At the rVV10 level, ZrHf2S4Te2 in #156 (P = 1 GPa) shows a V/N of 24.8 Å³ per atom.
According to r²SCAN, HfPtNiCu in F-43m has a V/N of 14.6 Å³ per atom.
At the PBEsol+SOC level, IrWGe in #216 shows a V/N of 17.1 Å³ per atom.
At the SOGGA level, VCo3Zn2 in P4/mmm shows a V/N of 11.2 Å³ per atom.
Experiment gives NaBeAs (P63/mmc) a volume of 18.85 Å³/atom (diffraction). At the r²SCAN level, NaBeAs in P4/nmm shows a V/N of 17.2 Å³ per atom.
At the r2SCAN+SOC level, Cd2Zn2STe2Se in Pm shows a V/N of 27.7 Å³ per atom.
According to r²SCAN, ordered Sc0.25Ga0.5Al0.25N in #38 has a V/N of 11.9 Å³ per atom.
At the optB88-vdW level, Ti2RhSi2 in P4/mbm shows a V/N of 14.7 Å³ per atom.
At the r2SCAN+rVV10 level, ZrTe2 in #166 shows a V/N of 32.1 Å³ per atom.
According to PBEsol, Ti4B2PSe in #187 has a V/N of 13.5 Å³ per atom.
At the SCAN level, Pd5LiAs in #123 shows a V/N of 15.1 Å³ per atom.
At the r²SCAN level, Y3MgC in #221 (+1% uniaxial strain parallel to [110]) shows a V/N of 25.0 Å³ per atom.
At the PET-OMat-S (machine-learned potential) level, Sn5Ge4Si3 in #8 shows a V/N of 27.9 Å³ per atom.
According to r2SCAN+SOC, TiHfSi in #129 (+0.8% uniaxial strain parallel to [110]) has a V/N of 17.2 Å³ per atom.
At the PET-MAD-S 1.6 (machine-learned potential) level, CuWTiHf in #44 shows a V/N of 16.2 Å³ per atom.
At the r2SCAN+D4 level, ordered InAs0.25P0.75 in #221 shows a V/N of 21.1 Å³ per atom.
At the PBEsol level, HfTi3Zn4 in I4/mmm shows a V/N of 15.5 Å³ per atom.
At the HSE06 level, MgCuRhSc in #216 shows a V/N of 16.1 Å³ per atom.
At the r2SCAN+D3(BJ) level, ordered Ga0.5Al0.5Te0.125Se0.875 in #156 (+1% uniaxial strain parallel to [11-20]) shows a V/N of 25.6 Å³ per atom.
According to PBEsol, InCu2Rh in #119 has a V/N of 14.0 Å³ per atom.
According to HSE12s+SOC, Cd2YCa in #225 has a V/N of 27.4 Å³ per atom.
According to PET-OMAD-S (machine-learned potential), Pd2ScMg2 in #12 has a V/N of 17.3 Å³ per atom.
Experiment gives Au2NiF8 (P21/c) a volume of 13.89 Å³/atom (diffraction). At the rVV10 level, Au2NiF8 in #12 shows a V/N of 13.9 Å³ per atom.
According to r²SCAN, La2Rh in R-3m (remark: doubtful: it relaxed to a cell whose proportions differ from the given one's by over 8%) has a V/N of 32.2 Å³ per atom.